Calculated properties

According to optB86b-vdW, tetragonal AgBaGaSn2 (I4mm) has a volume of 26.4 Å3/atom.
At the GGA-PBEsol level, rhombohedral lanthanum gallate (R-3c) (at 10 GPa) shows a volume of 11.1 Å3/atom. Measurements on LaGaO3 (R-3c) at ambient pressure find a volume of 11.91 Å³/atom (diffraction).